Computed values

[HSE06] LuLiO2 (space group P63/mmc): calculated VBM–CBM gap = 4.51 eV
[DD-r2SCANH] InGeTe3 (space group P-31m): calculated VBM–CBM gap = 0.82 eV
[r2SCAN] InAl3N2As2 (space group P3m1), +3.6% shear strain between [1-100] and [11-20]: calculated VBM–CBM gap = 0.00 eV
[AM05] α-quartz SiO2, at 8 GPa: calculated VBM–CBM gap = 6.49 eV; vs expt.: SiO2 (P3221): optical gap 8.5 eV (the onset of absorption, not the exciton's peak, at 80 K, by optical absorption, on a single crystal)